With r²SCAN+rVV10, we obtain for C18H16O3 in P21 an atomic volume of 8.9 Å3/atom. Calculations on monoclinic Ba2B4Se13 in P2_1/c with DFT-r2SCAN yield an atomic volume of 25.5 Å3/atom. In the lab, Ba2B4Se13 (P21/c) shows a volume of 24.36 Å³/atom (diffraction). With DFT-r2SCAN, we obtain for SrGe5 in Imma an atomic volume of 22.4 Å3/atom. With DFT-r2SCAN, we obtain for monoclinic Au2GaAl in P2_1/c an atomic volume of 18.8 Å3/atom. With DFT-r2SCAN, we obtain for orthorhombic BaCu2HfS4 in I222 an atomic volume of 24.1 Å3/atom. With DFT-r2SCAN, we obtain for orthorhombic TiNbB3 in Cmcm an atomic volume of 9.7 Å3/atom. With DFT-r2SCAN, we obtain for orthorhombic Sr3Ag2Sn in Cmmm an atomic volume of 30.9 Å3/atom. With r²SCAN+rVV10, we obtain for monoclinic KRe4O8F13 in C2 an atomic volume of 13.6 Å3/atom.